Calculated properties

DFT (PBE) gives hexagonal close-packed yttrium an atomic volume of 32.8 A^3/atom. When it is measured, the volume is 33.01 Å³/atom (diffraction).

DFT (PBE) gives AgIn in P4mm (started as Cmm2) an atomic volume of 21.7 A^3/atom.

DFT (r2SCAN) gives orthorhombic ordered Ta0.2Nb0.8N in Amm2, no. 38 (+1.6% biaxial strain parallel to (001)) an atomic volume of 11.1 A^3/atom.

DFT (LDA) gives tetragonal Na2Au in I4/mcm, no. 140 an atomic volume of 23.1 A^3/atom. When it is measured, the volume is 25.31 Å³/atom (diffraction).

DFT (LDA) predicts that rhombohedral PbZnSeTe in R3m, no. 160 has an atomic volume of 31.8 A^3/atom.

DFT (r2SCAN) gives rocksalt indium(III) nitride in Fm-3m, no. 225 an atomic volume of 12.7 A^3/atom. Experiment gives InN (P63mc) a volume of 15.39 Å³/atom (diffraction).

SevenNet-0 (machine-learned potential) gives trigonal Na2CoCrO4 in P-3m1, no. 164 an atomic volume of 10.7 A^3/atom.

GFN1-xTB (tight binding) predicts that cubic PbSi5N8 in F-43m, no. 216 has an atomic volume of 9.9 A^3/atom.

rigid-ion Morse (force field) predicts that monoclinic ordered Zr0.25Ti0.75O2 in C2/m, no. 12 (+2% biaxial strain parallel to (001)) has an atomic volume of 11.2 A^3/atom.

DFT (PBE) gives InBiCr2O6 in R3 an atomic volume of 12.2 A^3/atom.

DFT (LDA) gives trigonal MnCo5Pd2 in P3m1, no. 156 (remark: doubtful) an atomic volume of 11.2 A^3/atom.

MACE-MPA-0 (machine-learned potential) predicts that rhombohedral Cd2In3GaO8 in R-3m, no. 166 has an atomic volume of 13.8 A^3/atom.

PET-MAD-S 1.6 (machine-learned potential) predicts that cubic Pd2AuIn in Fm-3m, no. 225 (at 2.5 gigapascals) has an atomic volume of 16.5 A^3/atom.

MACE-MPA-0 (machine-learned potential) predicts that rhombohedral Ag2AlBZrO6 in R3m, no. 160 has an atomic volume of 13.2 A^3/atom.

PET-OMat-S (machine-learned potential) predicts that monoclinic TiNiCo2Si2 in P21/c, no. 14 has an atomic volume of 12.2 A^3/atom.

DFT (PBEsol) gives ilmenite silver antimonate an atomic volume of 13.6 A^3/atom. In experiments on AgSbO3 (Fd-3m), the volume is 13.44 Å³/atom (298 K, diffraction).